We ran r2SCAN+rVV10 on InCdSrNaS4 (space group P2/m) and found that its E_f is -1.34 eV/atom.
We ran r2SCAN on In2Ge2O7 (space group C2/m) (no spin) and found that its average volume per atom is 13.0 Å^3/atom.
Measurements on TaCu2TlS4 (Ama2) find a volume of 23.07 Å³/atom (diffraction). When TaCu2TlS4 (space group Ama2) is calculated with r2SCAN, the average volume per atom is 23.5 Å^3/atom.
When Pb2CaO2Br2 (space group Pnma) is calculated with a hybrid's calculation of manganese's light (HSE06 ΔSCF on r2SCAN+U's structure, scaled to measurement), the Eem(Mn²⁺) is 2.03 eV.
We ran r2SCAN on W2Mo2C3 (space group Pmn21) (no spin) and found that its average volume per atom is 11.3 Å^3/atom.
Experiment gives Gd5Si3 (P63/mcm) a density of 7.212 g/cm³ (X-ray). When Gd5Si3 (space group P63/mcm) is calculated with r2SCAN, the mass density is 7.07 g/cm³, the E_hull (compound itself excluded from the hull) is 8 meV/atom, the cohesive energy Ec is 4.99 eV/atom and the density of states at the Fermi level is 0.27 per eV per atom.
When MnScP (space group Pnma) is calculated with r2SCAN, the calculated band gap is 0.00 eV.
We ran r2SCANh on Ag31TlO16N16S8 (space group P1) and found that its E_f is -0.05 eV/atom.
We ran r2SCAN on the (10-14) surface of MgTiN2 (space group R-3m) and found that its ionization energy is 4.31 eV.
When Al4Nb12SiC6P (space group P-6) is calculated with r2SCAN, the K0 is 193 GPa.
We ran PBEsol on Rh6MnMg4P6 (space group Im-3m) and found that its E_f is -0.78 eV/atom.
We ran HSE06 on AlSc22GdTe12S24 (space group Pmm2) and found that its calculated band gap is 1.39 eV.
We ran r2SCAN on Ca4ThB10C10 (space group P4/m) and found that its shear modulus is 105 GPa and its E-modulus is 259 GPa.
We ran PBEsol on a neutral O vacancy (V_O) in TiMnSr2O6 (space group P4/mmm) and found that its net moment change per monovacancy (ΔM_vac) is 0.00 Bohr magnetons.
We ran r2SCAN on TiIn2O2 (space group C2/m) and found that its average volume per atom is 18.0 Å^3/atom.
We ran r2SCAN on Zn3Na4S5 (space group Pnma) and found that its ion-clamped dielectric constant (r²SCAN) is 4.46.
When Ir3Co2 (space group R-3m) is calculated with r2SCAN, the average volume per atom is 13.1 Å^3/atom.
When Mn5Si3B (space group P63/mcm) is calculated with r2SCAN, the E_f is -0.35 eV/atom.
When portlandite (calcium hydroxide) (scheme: MBD-FI, parts: layers) is calculated with HSE06+TS (on r2SCAN+rVV10's structures), the exfoliation energy per unit area (HSE06+TS-vdW) is 53.3 meV/Å^2.
We ran r2SCAN on Pd17La2Sr5 (space group P3m1) and found that its mass density is 8.87 g/cm³, its E_hull (compound itself excluded from the hull) is 18 meV/atom, its cohesive energy Ec is 4.28 eV/atom and its density of states at the Fermi level is 0.35 per eV per atom.
We ran r2SCAN on Al3Co4Y5 (space group Pm) and found that its average volume per atom is 19.7 Å^3/atom.
We ran r2SCAN+D4 on yttrium(III) telluride (space group C2/m) and found that its shear modulus is 11 GPa and its E-modulus is 28 GPa.
When copper(I) hexafluorophosphate (space group R-3) is calculated with r2SCAN+rVV10, the mass density is 3.88 g/cm³ and the cohesive energy Ec is 4.01 eV/atom.
When pyrochlore V2Lu2O7 (space group Fd-3m) is calculated with r2SCAN+U, the calculated Eg (direct) is 0.87 eV.